Experiment gives AlN (F-43m) a smallest direct gap of 5.93 eV (film, spectroscopic ellipsometry). We ran DFT-HSE06 on cubic AlN (F-43m, no. 216) and found that its calculated minimum direct band gap is 5.499 eV.